First-principles data

When TiNbCN in R3m is calculated with DFT-PBE (remark: doubtful: it includes the strain energy of another functional's geometry), the formation energy is -1.09 eV/atom.
In the lab, unstrained SiO2 (P42/mnm) shows a volume of 7.75 Å³/atom (diffraction). When rutile-type SiO2 (-1% uniaxial strain parallel to [100]) is calculated with DFT-PBEsol, the atomic volume is 7.8 Å³ per atom.